{"formula": "2H-Ge", "case": "+0.5% strain applied along the [11-20] axis", "xc": "GGA-PBEsol", "remark": "without LO-TO splitting", "ω_max(Γ) [1/cm]": 288, "experimental value": "unstrained Ge (4-layer polytype, P63/mmc): highest zone-centre phonon 299 cm⁻¹ (powder, Raman)"}
{"formula": "TiSi3C4", "sg": "Cm", "xc": "GGA-PBEsol", "average volume per atom [A^3/atom]": 10}
{"formula": "TaSiC2", "sg": "P3m1", "xc": "PET-OMAD-S (machine-learned potential)", "E_f [eV atom⁻¹]": 0.1}
{"formula": "AlGaO3", "sg": "R-3", "xc": "GGA-PBEsol", "CBM effective mass [m0]": 0.32}
{"formula": "NbTa", "sg": "Cmmm", "xc": "PET-MAD-S 1.6 (machine-learned potential)", "average volume per atom [A^3/atom]": 18}
{"formula": "Heusler TiCo2Sn", "case": "at a pressure of 4.5 GPa", "xc": "GGA-PBE", "net spin moment [μB/atom]": 0.5, "experimental value": "TiCo2Sn (Fm-3m) at ambient pressure: saturation moment per atom 0.5275 μB"}
{"formula": "CsAu3S2", "sg": "P-3m1", "xc": "r²SCAN", "harmonic average of the effective mass of holes over crystal directions [m0]": 0.585}
{"formula": "BiRuO3", "sg": "R3c", "case": "+3% biaxial strain in the (0001) plane", "xc": "GGA-PBEsol", "density of states within about 0.2 eV of the Fermi energy [states/eV per atom]": 0.647, "energy relative to the unstrained structure [meV per atom]": 23.43, "mean in-plane stress σ∥ (positive = tensile) [GPa]": 10.57}